Simulation summary

At the DFT-HSE06 level, Ac2GaN3 [C2/c, No. 15] shows a theoretical band gap Eg of 2.7 eV.
In experiments on TiO2 (I41/amd), the band gap is 3.2 eV (anatase, bulk value). According to DFT-HSE06, anatase (titania) has a theoretical band gap Eg of 3.6 eV.
As measured, Cs2NaYI6 (P21/c) has an optical gap of 3.65 eV (powder, diffuse reflectance). According to DFT-HSE06, Cs2NaYI6 [P21/c] has a theoretical band gap Eg of 4.4 eV.
At the DFT-HSE06 level, In3AsTe3 [Cm, No. 8] shows a theoretical band gap Eg of 0.5 eV.